| Crystal | Symmetry | System | measured | Theory | Vacuum work function [eV] |
|---|---|---|---|---|---|
| cubic SrBi<sub>3</sub> | Pm-3m, #221 | (110) facet, outermost layer a half-occupied layer of Bi, subsurface SrBi | - | r2SCAN+rVV10 | 3.96 |
| hexagonal Li<sub>2</sub>IrSi<sub>3</sub> | P6<sub>3</sub>/mmc, #194 | (10-11) facet, outermost layer Li, subsurface LiSi | - | DFT (r2SCAN) | 3.85 |
| orthorhombic Pr<sub>2</sub>Ni<sub>2</sub>Sn | Immm, #71 | (011) facet, outermost layer a half-occupied layer of Sn, subsurface PrNi | - | DFT (r2SCAN) | 3.96 |
| orthorhombic SrRh<sub>2</sub>B<sub>2</sub> | Fddd, #70 | (111) facet, outermost layer Sr, subsurface B | - | DFT (r2SCAN) | 2.65 |
| cubic BaPdSi | P2<sub>1</sub>3, #198 | (111) facet, outermost layer Ba, subsurface Si | - | DFT (r2SCAN) | 3.11 |
| cubic MoZn<sub>6</sub> | Fm-3m, #225 | (110) facet, outermost layer a half-occupied layer of Zn, subsurface MoZn<sub>2</sub> | - | DFT (r2SCAN) | 4.28 |
| hexagonal Mn<sub>5</sub>Si<sub>3</sub> | - | (0001) facet, outermost layer 2 Mn, subsurface Mn<sub>3</sub>Si<sub>3</sub> | - | DFT (r2SCAN) | 3.82 |
| monoclinic Mn<sub>3</sub>As<sub>2</sub> | C2/m, #12 | (010) facet, outermost layer Mn<sub>3</sub>As<sub>2</sub>, subsurface Mn<sub>3</sub>As<sub>2</sub> | - | DFT (r2SCAN) | 4.31 |
| orthorhombic La<sub>2</sub>Ni<sub>2</sub>In | Pbam, #55 | (100) facet, outermost layer La, subsurface Ni | - | DFT (r2SCAN) | 2.81 |
| orthorhombic Sc<sub>3</sub>RuSi<sub>3</sub> | Pnma, #62 | (100) facet, outermost layer Sc, subsurface RuSi | - | DFT (r2SCAN) | 3.74 |
| filled beta-manganese Mo<sub>3</sub>Co<sub>2</sub>N | - | (110) facet, outermost layer 2 Co (out of Co<sub>2</sub>N), subsurface 2 Co | - | DFT (r2SCAN) | 4.36 |
| tetragonal YB<sub>2</sub>C<sub>2</sub> | P4/mbm, #127 | (101) facet, outermost layer Y, subsurface BC | - | DFT (r2SCAN) | 2.59 |
| ψ-Au<sub>3</sub>In<sub>2</sub> | - | (10-10) facet, outermost layer a half-occupied layer of AuIn, subsurface Au | - | DFT (r2SCAN) | 4.51 |
| hexagonal Y<sub>3</sub>NiAl<sub>3</sub>Ge<sub>2</sub> | P-62m, #189 | (11-20) facet, outermost layer 2 Al, subsurface NiGe<sub>2</sub> | - | DFT (r2SCAN) | 4.22 |
| orthorhombic Nb<sub>4</sub>Mo<sub>3</sub>Ru | Pmmm, #47 | (001) facet, outermost layer NbRu, subsurface NbMo | - | DFT (r2SCAN) | 4.31 |
| trigonal Zr<sub>6</sub>CN | P-31c, #163 | (10-10) facet, outermost layer Zr<sub>4</sub>C, subsurface Zr<sub>4</sub>N<sub>2</sub> | - | DFT (r2SCAN) | 3.23 |
| CeCu2Zn3 | P6/mmm | (10-11) surface, ending in Cu over CeZn2 | - | DFT (r2SCAN) | 3.76 |
| monoclinic Zr<sub>3</sub>Te<sub>4</sub> | C2/m, #12 | (40-1) facet, outermost layer Te, subsurface Zr, Te and Zr | - | r2SCAN+rVV10 | 4.43 |
| orthorhombic PtSn<sub>4</sub> | Ccce, #68 | (110) facet, outermost layer Sn, subsurface Sn and Pt | PtSn4 (orthorhombic PtSn4, Ccce): work function 4.7 eV (film, (010) face, photoemission secondary electron cut-off) | DFT (r2SCAN) | 4.21 |
| tetragonal SrPtCuGa<sub>2</sub> | P4/nmm, #129 | (001) facet, outermost layer Sr, subsurface Pt | - | DFT (r2SCAN) | 2.09 |
| orthorhombic Sr<sub>3</sub>Ag<sub>4</sub>Sb<sub>4</sub> | Immm, #71 | (001) facet, outermost layer a half-occupied layer of Sr, subsurface 2 Ag | - | r2SCAN+rVV10 | 2.84 |
| hexagonal Ti<sub>5</sub>Sn<sub>3</sub> | P6<sub>3</sub>/mcm, #193 | (10-10) facet, outermost layer Sn, subsurface Ti | - | DFT (r2SCAN) | 4.45 |
| V<sub>2</sub>AlC MAX phase | - | (10-10) facet, outermost layer Al (out of V<sub>2</sub>Al), subsurface 2 V (out of V<sub>2</sub>Al) and 2 C | - | DFT (r2SCAN) | 4.31 |
| MnP-type IrSi | - | (001) facet, outermost layer Si, subsurface Ir | IrSi (Pnma): work function 5.08 eV (photoemission in UHV) | DFT (r2SCAN) | 4.83 |